Simulation summary

At the PBEsol level, gahnite (ZnAl<sub>2</sub>O<sub>4</sub>) (biaxially strained by -1.5% in the (001) plane) (remark: without LO-TO splitting) shows a maximum zone-center phonon frequency (no LO-TO splitting) of 767 cm-1. Experimentally, unstrained ZnAl2O4 (Fd-3m) has a highest zone-centre phonon of 758 cm⁻¹ (single crystal, Raman).